Q: What does r²SCAN+rVV10 give for C₁₇H₁₇ClN₂O₃ [P1̄]?
A: The hole effective mass mh* at 8° to the [101̄] axis is 3.8 m0, the hole effective mass mh* at 6° to the [11̄1] axis is 7.1 m0 and the hole effective mass mh* at 23° to the [111] axis is 19 m0.

Task: estimate the r²SCAN result for La₃Rh₂Ir [C2/m].
Answer: wavelength of the dip in reflectivity 620 nm and reflectivity at the dip 43 %

Q: What does HSE06 give for C₃₄H₂₈CoN₄O₁₀ [P1̄]?
A: The theoretical bandgap is 2.23 eV.

Task: estimate the r²SCAN result for LaIr₆Ge₆ [P6/mmm].
Answer: lanthanum electric field gradient (Vzz) -7.17 ×10²¹ V/m², (Vxx − Vyy)/Vzz at the La site 0.00, size of the La NMR quadrupolar coupling CQ 35.7 MHz and maximum lanthanum nuclear quadrupole resonance (NQR) frequency 7.66 MHz

Task: estimate the r²SCAN+rVV10 result for Mg₂In₃Bi₄ [C2/m].
Answer: average volume per atom 28.7 Å³ per atom

Task: estimate the r²SCAN result for Ta₂W₃Mo [Cmmm].
Answer: lightness in the CIE L*a*b* color space 78, colour parameter a* 3, b* 1 and C* (CIELAB color) 3

Q: What does r²SCAN give for YScRh₂ [P4/mmm]?
A: The electronic DOS at the Fermi energy is 0.35 per eV per atom.

Task: estimate the HSE06 result for BaCaMgCl₆ [P3̄1c].
Answer: theoretical bandgap 6.94 eV

Q: What does r²SCAN+rVV10 give for RbAtBr₂ [R3̄m]?
A: The m*_DOS (electrons) is 0.98 m0, the effective density of states at the conduction band edge at 300 K is 2.4e+19 cm^-3, the spacing of the two lowest CBs is 2.36 eV, the hole effective mass mh* is 2.9 m0, the hole density-of-states effective mass is 4.6 m0 and the valence-band effective DOS at 300 K is 2.4e+20 cm^-3.

Task: estimate the r²SCAN+rVV10 result for C₆H₁₈N₄O₄ [P2₁/c].
Answer: average volume per atom 7.9 Å³ per atom
As measured, it has a volume of 8.65 Å³/atom (298 K, diffraction).

Task: estimate the r²SCAN result for Ti₅Pd₆Al [Immm].
Answer: total magnetic moment per atom 0.36 μB/atom

Q: What does r²SCAN+rVV10 give for RbNa₂Au₃As₂ [R3̄m]?
A: The effective mass of holes in the a–b plane is 0.20 m0 and the c-axis hole mass mh,c is 1.1 m0.

Task: estimate the r²SCAN result for TaCrIr2 [P4/mmm].
Answer: R(450 nm) 58 %, R(550 nm) 57 %, R(633 nm) 54 % and R(650 nm) 54 %

Q: What does r²SCAN + SOC give for C₁₁H₁₇F₃N₂O₂ [P1̄]?
A: The valence-band spin-splitting energy is 0.00 meV, the k-linear spin-splitting coefficient of the valence band is 0.00 eV Å, the conduction band spin-splitting energy is 0.00 meV and the spin-splitting coefficient αCB is 0.00 eV Å.

Task: estimate the r²SCAN+rVV10 shifted to the HSE06 gap result for C₃H₂AgN₃O₃ [P2₁/c].
Answer: real part of the refractive index at 589 nm with the electric field 22° off the a axis 1.63, refractive index nb at 589 nm 2.14 and n(589 nm) at 29° from c 2.19

Q: What does r²SCAN+rVV10 give for K2Cd3SnP4 [Cm]?
A: The electronic DOS at the Fermi energy is 0.031 per eV per atom.

Q: What does r²SCAN give for Fe₂Rh₅Ga [Pbam]?
A: The saturation magnetic polarisation Js is 1.04 T and the spin polarisation at the Fermi level is 8 %.

Task: estimate the r²SCAN result for Ca₃Sn₄ [Immm].
Answer: ε1 at 633 nm 9.8 and imaginary dielectric function ε2(633 nm) 15

Q: What does r²SCAN shifted to the HSE06 gap give for HfIrCuSn [F-43m]?
A: The direct optical absorption coefficient α at λ = 589 nm is 43 per μm and the photovoltaic efficiency limit of a 0.5 μm film from direct optical transitions is 9.5 %.

Task: estimate the r²SCAN+rVV10 result for CaLaN [P4/nmm].
Answer: interband part of Im ε(ω) at a photon energy of 0.5 eV 30, interband part of Im ε(ω) at a photon energy of 0.75 eV 9.5, interband part of Im ε(ω) at a photon energy of 1 eV 5.4, interband part of Im ε(ω) at a photon energy of 1.25 eV 7.0, interband part of Im ε(ω) at a photon energy of 1.5 eV 8.9 and interband part of Im ε(ω) at a photon energy of 2 eV 4.7

Task: estimate the r²SCAN result for Sr₃MgZn₂ [P4/mmm] (remark: metallic, and in good metals electrons carry most of the heat).
Answer: bulk-to-shear modulus ratio 1.52, longitudinal wave velocity 3.57 km/s, shear-wave speed cs 2.12 km/s, mean sound speed 2.34 km/s, Debye temperature θD 221 K and minimum phonon thermal conductivity 0.43 W m-1 K-1

Task: estimate the r²SCAN+U+rVV10 result for Cs₂PbCoBr₆ [C2/m].
Answer: formation enthalpy -1.35 eV/atom

Q: What does HSE06 give for C₈H₁₄K₂O₁₂ [P2₁/c]?
A: The theoretical bandgap is 6.16 eV.

Task: estimate the r²SCAN result for Ti₈C₄O₃N [R3̄m].
Answer: per-atom electron population of the occupied Ti(3d) states 2.6, mean energy of the filled titanium 3d states measured from the Fermi level -3.69 eV, per-atom electron population of the occupied C(2p) states 3.4, mean energy of the filled carbon 2p states measured from the Fermi level -4.00 eV, per-atom electron population of the occupied O(2p) states 5.0 and mean energy of the filled oxygen 2p states measured from the Fermi level -6.72 eV

Q: What does r²SCAN give for Fe₂Co₅Ir [I4/mmm]?
A: The mean Bader basin volume V_Bader of Fe is 10.6 Å^3, the mean Bader basin volume V_Bader of Co is 10.9 Å^3 and the mean Bader basin volume V_Bader of Ir is 17.5 Å^3.

Q: What does r²SCAN give for Mn₂Co₄Ga₂C [I4/mmm]?
A: The ε1 at 633 nm is 11 and the imaginary dielectric function ε2(633 nm) is 19.

Q: What does r²SCAN give for Sm3Sb5O12 [I-43m]?
A: The per-atom electron population of the occupied Sm(5d) states is 1.2, the centroid of the occupied Sm 5d PDOS (E_VBM = 0) is -3.23 eV, the per-atom electron population of the occupied Sb(5s) states is 1.5, the centroid of the occupied Sb 5s PDOS (E_VBM = 0) is -5.98 eV, the per-atom electron population of the occupied Sb(5p) states is 1.6 and the centroid of the occupied Sb 5p PDOS (E_VBM = 0) is -3.26 eV.

Task: estimate the r²SCAN result for Li₃NpO₄ [I4/mmm].
Answer: average volume per atom 10.4 Å³ per atom

Q: What does r²SCAN give for Hf3Ti4Sn2 [C2/m]?
A: The shortest Ti–Ti distance is 2.87 Å, the shortest Hf–Sn distance is 2.95 Å and the shortest Hf–Ti distance is 2.97 Å.

Task: estimate the HSE06 result for C28H32N2Si2 [P-1].
Answer: theoretical bandgap 3.14 eV

Q: What does r²SCAN+rVV10 give for Hg(NH₂)Cl [Pmma]?
A: The hole density-of-states effective mass is 1.6 m0, the valence-band effective DOS at 300 K is 5e+19 cm^-3 and the splitting of the top two valence bands is 0.56 eV.

Task: estimate the r²SCAN result for Ni3Ga2Te2 [R-3m].
Answer: bare plasma frequency ωpl 2.22 eV, root-mean-square Fermi velocity 2.94 ×10⁵ m/s, electrical resistivity times electron MFP 31.3 ×10⁻¹⁶ Ω m², minimum plasma energy ħω_p 2.03 eV, largest intraband plasma frequency 2.57 eV and ρλ product along the best axis 24.7 ×10⁻¹⁶ Ω m²